Computed values

* C$_3$Si$_3$N$_8$ (space group Pm): PBE+D2 (remark: doubtful: it includes the strain energy of another functional's geometry) enthalpy of formation 0.0 eV per atom
* 1T-HfS2 (space group P-3m1), sheet, 1 layer: r2SCAN+rVV10 ionization potential (IP) 6.7 eV
* Lu$_2$AlGaB$_8$ (0 1 0) surface (space group Amm2), thickness t = 9.2 Å: DFT-r2SCAN nearest-neighbor distance averaged over all atoms 1.961 Å, z$_{max}$ − z$_{min}$ of the slab's atomic positions 8.167 Å, minimum interatomic distance 1.703 Å
* HfZr3O8 (space group I-42m): RPBE theoretical largest energy gap near the Fermi level 4.221 eV, theoretical ε(lowest unoccupied) − ε(highest occupied) 4.221 eV
* GeSi$_2$N$_4$ (space group Cc), neutral vacant N site (site 3 of 4), 28-atom supercell: DFT-PBEsol average nearest-neighbor outward relaxation at the defect site -0.041 Å, maximum host-atom displacement Δr$_{max}$ 0.171 Å
* AlTaO4 (space group C2/m), P substituting for O (site 1 of 4), 1 in 24: DFT-PBEsol energy of substitution 8.5 eV
* TaNbC2 (space group P-3m1): DFT-PBEsol electronic density of states near the Fermi level (within about 0.2 eV) 0.444 states/eV per atom, ⟨v$_F$⟩ 4.353 10⁵ m/s
* orthorhombic Mo$_2$C (0 1 0) surface, thickness t = 6.1 Å: BLYP electronic density of states near the Fermi level (within about 0.2 eV) 0.809 states/eV per atom
* 2H-BaMnO$_3$ (space group P6$_3$/mmc): MACE-MPA-0 (machine-learned potential) (remark: not the ground state) cell volume per atom 14 Å^3/atom; vs experiment: volume 13.54 Å³/atom (diffraction)
* alpha-SnO (space group P4/nmm), sheet, 4 layers: PBE+D3 ionization potential (IP) 4.3 eV; vs experiment: SnO (P4/nmm): ionisation energy 4.65 eV (film, p-type, measured in air, photoelectron spectroscopy in air)
* TaHfS2Se2 (space group Pm, No. 6), neutral vacancy on the S sublattice (next to 1 Hf and 2 Ta), 24-atom cell, from the pure elements: PET-OMat-S (machine-learned potential) (remark: doubtful: it includes the strain energy of another functional's geometry) formation energy 3.0 eV
* AgGaSeTe (space group Cc): DFT-PBEsol a-axis length 8.616 Å, lattice parameter b 8.615 Å, lattice parameter c 7.163 Å, calculated density 5.905 g/cm^3, nearest-neighbor distance averaged over all atoms 2.533 Å, conventional unit cell angle β 125.6 degrees
* Ge$_2$SiC (space group Cm), Ga at the Ge position (next to 3 C and 1 Ge), 25% Ga substitution: DFT-PBEsol (remark: doubtful) lattice parameter c 5.985 Å, average distance from the dopant site to its 4 nearest neighbors 2.213 Å, change in cell volume per atom -2.084 %
* W$_2$MoN$_3$ (space group P3m1), In at the Mo position (site 2 of 2), 1-in-8 replacement: DFT-PBEsol electronic density of states near the Fermi level (within about 0.4 eV) 0.635 states/eV per atom
* MnPd$_2$ (space group Pnma), neutral vacant Pd site (site 2 of 2), 24-atom supercell: DFT-r2SCAN average nearest-neighbor outward relaxation at the defect site -0.031 Å, maximum host-atom displacement Δr$_{max}$ 0.082 Å
* α-cristobalite SiO$_2$ (0 0 1) surface, thickness t = 7.0 Å: PBE+D3(BJ) theoretical band gap 3.6 eV; vs experiment: bulk SiO2 (quartz, P3121): band gap 9.0 eV (approximate)
* Al4S2SeTe, two-dimensional crystal: SCAN (remark: doubtful) ionization potential (IP) 5.6 eV
* C49 HfSi$_2$: WC electronic density of states near the Fermi level (within about 0.4 eV) 0.245 states/eV per atom
* HgTe (1 0 0) surface (space group I$\bar{4}$m2), thickness t = 8.8 Å: DFT-PBE theoretical band gap 0.0 eV; vs experiment: bulk HgTe (F-43m): band gap 0.0 eV (300 K)
* NiAs-type MgTe (10$\bar{1}$0) surface (space group P6$_3$/mmc), thickness t = 14.5 Å: PBE+D4 ionization potential (IP) 5.6 eV
* MgCdPI (space group P3m1), neutral P antisite on the I site, biaxially strained by -1% in the (0001) plane (ordered-cell indices), supercell of 36 atoms, chemical potentials of the pure elements: PET-OMat-S (machine-learned potential) formation energy 1.4 eV
* WSSe (space group P$\bar{6}$m2), neutral vacant W site (next to 6 S), 24-atom supercell, referenced to the pure elements: MACE-MPA-0 (machine-learned potential) (remark: doubtful: it includes the strain energy of another functional's geometry) formation energy 4.2 eV
* Ti4Co7Ge6 (space group Im-3m): DFT-PBEsol (remark: doubtful: the average over energy may be far from the value at the Fermi level itself, and can even change the other way) electronic density of states near the Fermi level (within about 0.4 eV) 0.615 states/eV per atom
* MoRu (space group P$\bar{6}$m2), Fe at the Ru position, 1-in-18 replacement: DFT-PBE electronic density of states near the Fermi level (within about 0.4 eV) 0.961 states/eV per atom, near-E$_F$ spin polarization -3.72 %, net spin magnetisation per cell 1.017 μ_B, maximum spin magnetic moment on a single atom 1.622 μ_B